Simulation summary

DD-r2SCANH predicts that RbNaOsO₄ [#82] has a theoretical band-gap energy of 4.99 eV.

hybrid DFT (HSE06) predicts that La3ZnIn2 [P4/mmm] (+2.25% biaxial strain in the (001) plane) has a theoretical band-gap energy of 0.00 eV.

rVV10 gives Pt3STe4Se [R3] a theoretical band-gap energy of 0.00 eV.

BEEF-vdW gives Ta₂W₃CN₄ [#187] a theoretical band-gap energy of 0.00 eV.

DD-RSH-CAM predicts that ZnIn₂GeO₆ [#148] (in the unit cell of ZnIn₂SiO₆) has a theoretical band-gap energy of 4.70 eV.

HISS predicts that VIr₃ [#221] has a theoretical band-gap energy of 0.00 eV.

PBEsol+SOC gives Co₃RuAl₂ [#99] a theoretical band-gap energy of 0.00 eV.

MN12-SX gives CuAu-ordered Ga₂AsP (superlattice with 1/1 periodicity) a theoretical band-gap energy of 1.86 eV. When GaP0.5As0.5 (alloy, F-43m) is measured, the band gap is 2.05 eV.

M08-SO gives Al₂SnSe [#122] a theoretical band-gap energy of 3.32 eV.

HSE06+D3(BJ) predicts that 2H-SnS2 [P-3m1] (+1.6% uniaxial strain along [11-20]) has a theoretical band-gap energy of 2.05 eV. Measurements on unstrained SnS2 (CdI2 type, P-3m1) find a band gap of 2.22 eV (single crystal, 300 K, indirect, allowed transitions, optical absorption).

hybrid DFT (HSE06) gives rocksalt germanium selenide [#225] a theoretical band-gap energy of 0.20 eV. Experiment gives GeSe (Pnma) a band gap of 1.0 eV (single crystal, optical absorption).

hybrid DFT (HSE06) gives TaNbCSn [P-3m1] (on the lattice of VNbCSn) a theoretical band-gap energy of 0.00 eV.

r2SCAN+SOC predicts that NiCu₃Ag₂ [#164] (-1% uniaxial strain parallel to [0001]) has a theoretical band-gap energy of 0.00 eV.

AM05 gives Cs2H2FCl3 [Fmm2] (+2.4% uniaxial strain along [100]) a theoretical band-gap energy of 4.96 eV.

hybrid DFT (HSE06) predicts that NaRbSe [#129] has a theoretical band-gap energy of 2.08 eV.

DD-r2SCANH predicts that zinc-blende AlAs [F-43m] (-1% biaxial strain in the (111) plane) has a theoretical band-gap energy of 2.22 eV. Experimentally, unstrained AlAs (F-43m) has a band gap of 2.16 eV (298 K).

hybrid DFT (HSE06) predicts that AlBP₂ [#160] (pressure: 6 GPa) has a theoretical band-gap energy of 1.06 eV.

DD-RSH-CAM gives NaSr₄B₃N₆ [#229] a theoretical band-gap energy of 3.94 eV.

BLYP predicts that Sc₂HfIr₂ [#164] has a theoretical band-gap energy of 0.00 eV.

PBE0 gives Mg₄Si₃GeN₈ [#1] ([010] axis strained by +2.4%, remaining dimensions unchanged) a theoretical band-gap energy of 5.63 eV.

hybrid DFT (HSE06) predicts that CaLa₂YRu [#123] (in the unit cell of SrLa₂YRu) has a theoretical band-gap energy of 0.00 eV.

hybrid DFT (HSE06) predicts that Hf₂InN [#194] (biaxially strained by +1% in the (112̄0) plane) has a theoretical band-gap energy of 0.00 eV.

hybrid DFT (HSE06) predicts that Ti₃Mo₅ [#38] has a theoretical band-gap energy of 0.00 eV.

r2SCAN+D3(BJ)+SOC predicts that W₅Ag [#65] has a theoretical band-gap energy of 0.00 eV.